With DFT (PBEsol), we obtain for tetragonal HZO (HfZrO4) [P-4m2] ((001) biaxial strain, ε = +1.2%) (remark: without LO-TO splitting) a highest optical phonon frequency at Γ of 644 1/cm.
With DFT (r2SCAN), we obtain for CdSnTe2 [P4/mmm] a V/N of 30.0 Å³ per atom.
With MACE-MPA-0 (machine-learned potential), we obtain for tetragonal SrSc2ZrO6 [P4/mmm] a lowest Γ-point phonon frequency excluding acoustic modes (imaginary reported as negative) of -247.0 1/cm.
With DFT (r2SCAN), we obtain for hexagonal Mn3Ge [P63/mmc] (-0.75% uniaxial strain along [0001]) a V/N of 14.1 Å³ per atom.
With hybrid DFT (HSE06), we obtain for orthorhombic hafnium disulphide (HfS2) [Pca2_1] a calculated min. direct gap of 2.314 eV.
Calculations on ScTaN2O [P4mm] (at 10 GPa) with WC yield a CBM effective mass of 0.27 m_0.
With DFT (PBEsol), we obtain for monoclinic Sr8Te3SeH8 [C2/m] a calculated band gap of 1.60 eV.
With hybrid DFT (HSE06), we obtain for GaAl7P2As6 [Pm] (-2% biaxial strain in the (100) plane) a calculated min. direct gap of 2.137 eV, an E(ε) − E(0) of 8.739 meV/atom and a direction-averaged in-plane stress σip (positive for tension) of -3.072 GPa.
With DFT (PBEsol), we obtain for cubic SnP2 [Pa-3] (remark: without LO-TO splitting) a highest optical phonon frequency at Γ of 465 1/cm.
Calculations on orthorhombic scandium(III) telluride (Sc2Te3) [Fddd] with MACE-MPA-0 (machine-learned potential) yield a V/N of 30.8 Å³ per atom. When it is measured, the volume is 29.41 Å³/atom (298 K, diffraction).
Calculations on monoclinic Pb3P2O8 [C2/m] with r²SCAN+rVV10 yield a V/N of 13.3 Å³ per atom. Experiment gives Pb3P2O8 (C2/c) a volume of 15.05 Å³/atom (diffraction).
Calculations on tetragonal Cd2GeSe4 [I-4] with DFT (PBEsol) yield a CBM effective mass of 0.10 m_0.
With r²SCAN+SOC, we obtain for monoclinic Ag2CuAu9 [C2/m] a N(E) within ~0.4 eV of EF of 0.269 states/eV per atom.
Calculations on rhombohedral Fe3Cu3C2 [R32] with DFT (r2SCAN) (remark: doubtful: it includes the strain energy of another functional's geometry) yield a formation energy per atom of 0.40 eV per atom.
Calculations on orthorhombic Ni3Cu2Zn3 [Immm] with DFT (LDA) yield a N(E) within ~0.2 eV of EF of 0.378 states/eV per atom.
Calculations on monoclinic BaZrPbO5 [C2/c] ((100) biaxial strain, ε = +0.5%) with DFT (r2SCAN) yield a harmonic average of the effective mass of holes over crystal directions of 0.763 m_0, an E(ε) − E(0) of 0.376 meV/atom and a direction-averaged in-plane stress σip (positive for tension) of 1.002 GPa.